Au2InAlS2Se2 (C2), -3% biaxial strain in the (010) plane, other dimensions held by DFT-HSE06 -> calculated band gap 2.64 eV
MgCd2S2Se (I-4m2, #119), +0.8% equibiaxial strain in (001) by r²SCAN0 -> calculated band gap 3.35 eV
GaAlN2 (Pmmn) by DFT-PBEsol -> calculated band gap 2.12 eV
Y2CF2 (P-3m1) by DD-RSH-CAM -> calculated band gap 2.32 eV
TaHf2Mo3Al2 (C2, #5), lattice fixed to that of TaNb2Mo3Al2 by DFT-HSE06 -> calculated band gap 0.00 eV
Rb2NaIrO6 (Fm-3m, #225) by evGW0@PBEsol -> calculated band gap 1.85 eV
Ba2NaIn (Fm-3m, #225) by r²SCAN+D4 -> calculated band gap 0.00 eV
Li2Al2Se3Te (C2) by DFT-HSE06 -> calculated band gap 3.54 eV
TiPtS3Te (P3m1, #156) by HSE06+D3(BJ) -> calculated band gap 0.00 eV
Ta2W3Ru4 (P-3m1, #164), lattice fixed to that of Ta2W3Mo4 by HISS -> calculated band gap 0.00 eV
In4AsSb3 (Pmm2, #25) by DFT-HSE06 -> calculated band gap 0.21 eV
Hf3ZrN4 (Pmm2, #25) by HSE03+SOC -> calculated band gap 0.00 eV
VSn (I4/mmm, #139) by HISS -> calculated band gap 0.00 eV
KTaO3 (Pm-3m, #221), +1.5% uniaxial deformation along [110] by DFT (LDA) -> calculated band gap 1.95 eV; vs observed: unstrained KTaO3 (perovskite, Pm-3m): band gap 3.5 eV (approximate)
Mn2AuC (C2/m, #12) by rev-vdW-DF2 -> calculated band gap 0.00 eV
2H-MoTe2, +2% equibiaxial strain in (0001) by vdW-DF-cx -> calculated band gap 0.54 eV; vs observed: unstrained MoTe2 (2H, P63/mmc): band gap 0.88 eV (300 K, infrared measurement at ambient conditions)
Cu3AgIn (Cm, #8), under an applied pressure of 5 GPa by DFT-HSE06 (remark: doubtful: it relaxed to a cell whose proportions differ from the given one's by over 8%) -> calculated band gap 0.00 eV
LaThN2I (P2_1/m, #11), under an applied pressure of 1 GPa by HISS+SOC -> calculated band gap 3.26 eV
Pt4Al3GaGe4 (P-43m) by DFT-PBEsol -> calculated band gap 0.00 eV
CoNiCuAl2 (P3m1, #156), applied [0001]–[1-100] shear of +3% by rSCAN -> calculated band gap 0.00 eV
Cs2NaZnF6 (Fm-3m), at 4 GPa by MS2 (remark: doubtful: a missing or small moment may come from starting with too little spin, or none) -> calculated band gap 0.00 eV
Y2Ag2Ga (Cmmm, #65), lattice fixed to that of Y2Cu2Ga by DFT-HSE06 -> calculated band gap 0.00 eV
Mg3Zn3S2Se4 (Cm), on the lattice of Cd3Zn3S2Se4 by DFT-HSE06 -> calculated band gap 2.82 eV
NbRu3 (Pmm2), on the lattice of MoRu3 by DFT-HSE06 -> calculated band gap 0.00 eV; vs observed: unstrained NbRu3 (phase not stated): band gap 0 eV (a metal, no gap)